DFT results

compound & symmetry & system & theory & remark & result & experimental value \\
\hline
Bi$_2$Ba$_2$O$_7$ & No. 74 & Bi-site Sb (site 1 of 2), 1 in 8 & r²SCAN & doubtful & ΔE$_{sub}$ -2.3 eV & - \\
ordered Sn$_{0.5}$Ge$_{0.5}$Se$_2$ & No. 15 & sheet, 1 layer & N12 & - & electron affinity χ 5.1 eV & - \\
Nb$_2$HfB$_4$ & No. 71 & - & mBEEF & - & density of states within about 0.4 eV of the Fermi energy 0.171 states/eV per atom & - \\
CaMgAu2 & R-3m & - & r2SCAN+SOC & doubtful: it includes the strain energy of another functional's geometry & formation enthalpy -0.7 eV/atom & - \\
Bi$_2$AuMg$_6$ & No. 189 & neutral Au on the Bi site, 27-atom cell, from the pure elements & PBEsol+SOC & - & E$_f$ -0.3 eV & - \\
GaPt$_2$Ti$_3$ & No. 123 & neutral Ga on the Pt site, 24-atom cell, from the pure elements & r2SCAN+SOC & - & E$_f$ 0.8 eV & - \\
hexagonal perovskite CoRbCl$_3$(11$\bar{2}$0) surface & - & 13.8 Å film & r²SCAN & - & highest spin magnetic moment among all atomic sites 2.627 μ_B & - \\
Ga$_2$Pt$_7$Ba$_3$(1 0 0) surface & No. 12 & 13.8 Å film & r²SCAN & - & average nearest-neighbor distance ⟨d$_{NN}$⟩ 2.724 angstrom; geometric slab thickness excluding atomic radii 12.63 angstrom; shortest interatomic distance d$_{min}$ 2.496 angstrom & - \\
RbDyO2 & R-3m & - & r²SCAN & - & V/N 17 A^3/atom & volume = 16.96 Å³/atom (diffraction) \\
ordered Cd$_{0.25}$Hg$_{0.75}$Se$_{0.5}$Te$_{0.5}$ & No. 160 & neutral vacant Hg site (next to 4 Se), 32-atom cell, from the pure elements & MS-PBEl & doubtful: it includes the strain energy of another functional's geometry & E$_f$ 1.6 eV & - \\
Cs$_2$SbOF$_5$ & No. 107 & - & r2SCAN+SOC & - & computed widest band gap in the vicinity of the Fermi level 3.974 eV; computed occupied-unoccupied gap 3.974 eV & - \\
Ir$_2$BaBP & No. 107 & neutral vacant Ir site, 25-atom cell, from the pure elements & PET-MAD-S 1.6 (machine-learned potential) & - & E$_f$ 2.1 eV & - \\
SrPtIn & P-62m & (10-10) surface, 13.1 Å film & HSE & - & WF 2.5 eV & - \\
SnGa$_2$ZnN$_4$ & No. 25 & - & r²SCAN & - & V/N 12 A^3/atom & - \\
AlZn$_2$AgSc$_4$(10$\bar{1}$0) surface & No. 166 & 6.8 Å film & N12 & doubtful: it includes the strain energy of another functional's geometry & surface energy 1.6 J/m² & - \\
In$_5$NiRh$_4$(1 1 0) surface & No. 123 & 8.8 Å film & DFT-LDA & - & density of states within about 0.2 eV of the Fermi energy 0.565 states/eV per atom & - \\
ScBaB$_2$O$_6$ & No. 148 & - & GGA-PBEsol & - & cell parameter a 5.164 angstrom; lattice parameter c 16.75 angstrom & - \\
Pb$_3$SrO$_4$ & No. 221 & - & WC & - & G$_{VRH}$ 46.03 GPa; isotropic Young's modulus in the Voigt–Reuss–Hill (VRH) scheme 119.1 GPa; ω$_{max}$(Γ) of the simulation cell 239.7 cm⁻¹; Hill-averaged Poisson ratio 0.294; speed of sound (longitudinal, polycrystalline) 4.136 km s⁻¹; isotropic aggregate V$_S$ 2.236 km s⁻¹ & - \\
WTa$_2$ZrC$_4$(11$\bar{2}$0) surface & No. 160 & 6.3 Å film & optB88-vdW & - & WF 4.2 eV & - \\
SiGe17C2 & Cm & middle pair & r²SCAN & - & density of states within about 0.4 eV of the Fermi energy 0.096 states/eV per atom; pairwise interaction energy ΔE$_{int}$ (positive = repulsive) 0.265 eV & - \\
MnYB$_4$ & No. 55 & Mn-site Ti, 1 in 8 & GGA-PBEsol & - & cell parameter a 5.891 angstrom; unit-cell edge length b 11.39 angstrom; lattice parameter c 3.382 angstrom; mean dopant-site bond length (CN = 11) 2.307 angstrom; relative change in volume per atom 1.230 % & - \\
InZnPt & - & (110) film, about 11 Å thick, with Sn for the outermost In & HISS & - & computed band-gap energy 0.0 eV & - \\
NiPdFe$_2$ & No. 139 & - & r²SCAN & without LO-TO splitting & highest-frequency Γ mode without LO–TO splitting 273 cm⁻¹ & - \\
CoOsBaO$_6$(11$\bar{2}$0) surface & No. 149 & 5.1 Å film & GGA-PBEsol & - & total magnetic moment per atom 0.3 μ_B/atom & - \\